Calculated properties

triclinic Al4As4CdO4Zn3 (P1, No. 1) was studied in r²SCAN, where its formation energy equals -1.13 eV/atom.
rhombohedral CdS3Te2Zn4 (R3m, No. 160) (biaxial ε∥ = +1.5%, (11-20) plane) was studied in HSE06, where its strain normal to the (11-20) plane equals -1.160 %.
rhombohedral Cu2I6Te (R-3, No. 148) was studied in optB88-vdW, where its volume equals 37.3 Å³/atom.
orthorhombic NO2TiY (I212121, No. 24) was studied in r2SCAN+D3(BJ)-ATM, where its theoretical band gap equals 1.74 eV.
Within r²SCAN, tetragonal AlCu6Zr (P4/mmm, No. 123) (remark: doubtful: two programs disagree under PBEsol) is found to have a lattice constant a of 3.994 Å and a lattice constant c of 6.699 Å.
HfAuCu4 (F-43m) (+2% biaxial strain in the (001) plane, other dimensions held) was studied in HSE06, where its lowest optical phonon at the zone centre (negative if imaginary) equals 83.08 cm⁻¹.
Within LDA, tetragonal HfS4Sn (I-4, No. 82) (remark: doubtful: it relaxed to a cell whose proportions differ from the given one's by over 8%) is found to have a hole mass (harmonic mean over directions) of 0.850 m_e.
rhombohedral Cs3PS3 (R3m, No. 160) was studied in r2SCAN+D4, where its theoretical band gap equals 2.75 eV.
Within r²SCAN, tetragonal AlIn2PSb2 (I-4m2, No. 119) is found to have a theoretical band gap of 0.61 eV.
tetragonal Al2CuPSe2 (I-4m2, No. 119) was studied in r²SCAN, where its hole mass (harmonic mean over directions) equals 0.548 m_e.
Within r²SCAN, tetragonal ordered Ba0.5Sr0.5Te (P4/mmm, No. 123) (external pressure of 2 GPa) (remark: without LO-TO splitting) is found to have a highest zone-center phonon frequency of 132 cm-1.
InGa3PSb3 (P3m1) was studied in HSE06, where its volume equals 28.2 Å³/atom.
Mg4SnSb (P4/mmm) was studied in HSE06 (remark: doubtful), where its density of states within about 0.2 eV of the Fermi level equals 0.390 states/eV per atom.
hexagonal Mn3Pb (P63/mmc, No. 194) was studied in PBEsol (remark: without LO-TO splitting), where its highest zone-center phonon frequency equals 253 cm-1.
monoclinic LiNaSe3Zr (C2/m, No. 12) (biaxial ε∥ = -1.6%, (001) plane) was studied in HSE06, where its theoretical band gap equals 1.71 eV.
Within r²SCAN, tetragonal AlTi2Zn (P4/mmm, No. 123) is found to have a resistivity from phonons at 300 K (in the basal plane) of 22.38 μΩ cm, a resistivity from phonons at 300 K (along c) of 49.21 μΩ cm, an electron-phonon coupling constant λ of 0.409 and an electrons' mean free path at 300 K of 4.594 nm.
Within r²SCAN, W (Im-3m) (+1% uniaxial strain along [111], other dimensions held) is found to have a phonon-limited resistivity at 300 K of 5.2 μΩ cm. When unstrained W (Im-3m) is measured, the resistivity is 5.65 μΩ cm (bulk).
Within optB88-vdW, orthorhombic BrI2La (Cmcm, No. 63) (biaxial ε∥ = +3%, (010) plane) is found to have a volume of 39.2 Å³/atom.
Within r²SCAN, tetragonal AlCuTa2 (I4/mmm, No. 139) is found to have a resistivity times mean free path, ρλ (in the basal plane) of 8.400 10⁻¹⁶ Ω m² and a resistivity times mean free path, ρλ (along c) of 28.53 10⁻¹⁶ Ω m².
2H-Se2W (ε = +1% along [11-20], all other strain components zero) was studied in MACE-MPA-0+D3(BJ) (machine-learned potential), where its energy relative to the unstrained cell equals 1.207 meV/atom and its uniaxial stress, positive in tension equals 1.838 GPa.
Within r2SCAN+D3(BJ)-ATM, Sr2ZnO2I2 (C2/m) is found to have a volume of 24.5 Å³/atom.
N (Immm) was studied in HSE06+D3, where its theoretical band gap equals 9.56 eV. Experiment gives N2 (Pa-3) an optical gap of 8.5 eV (film, 6 K, VUV absorption).
trigonal Cd4SSe2Te (P3m1, No. 156) was studied in mTASK, where its mean electron effective mass equals 0.17 m_e.
zinc-blende MgSe (F-43m) was studied in SCAN0, where its theoretical smallest direct gap equals 4.656 eV. As measured, it has a band gap of 4.05 eV (zinc blende, 300 K).
tetragonal BeCdP4Si2 (I-4, No. 82) was studied in r²SCAN, where its density equals 3.310 g/cm³, its mean distance to the nearest neighbour equals 2.270 Å, its lattice constant a equals 5.375 Å, its lattice constant c equals 10.47 Å and its mean distance from Si to its 4 nearest neighbours equals 2.263 Å.
tetragonal As2CaMgNa2 (P-4m2, No. 115) was studied in LAK, where its volume equals 26.3 Å³/atom.
Within MACE-MPA-0 (machine-learned potential), CaPtSi (P4/nmm) is found to have a formation energy of -0.81 eV/atom.
chalcopyrite AgAlS2 (I-42d, No. 122) was studied in TPSSh, where its theoretical band gap equals 2.84 eV. In experiments on it, the band gap is 3.13 eV (chalcopyrite).
rhombohedral ordered Sr0.5Ca0.5 (R-3m, No. 166) was studied in MACE-MPA-0 (machine-learned potential), where its formation energy equals 0.02 eV/atom.
Ca2HfZrSbP3 (Pm) (+0.5% biaxial strain in the (001) plane) was studied in HSE03+SOC, where its theoretical band gap equals 0.00 eV.
Within r²SCAN, InGa2Si (Pmmm) is found to have a density of 5.967 g/cm³, a mean distance to the nearest neighbour of 2.767 Å, a lattice constant a of 2.857 Å, a lattice constant b of 3.533 Å, a lattice constant c of 7.785 Å and a mean distance from the Si site to its 12 nearest neighbours of 2.889 Å.
Within r²SCAN, C11b PdTi2 (biaxial ε∥ = +1.5%, (110) plane) (remark: without LO-TO splitting) is found to have a highest zone-center phonon frequency of 311 cm-1.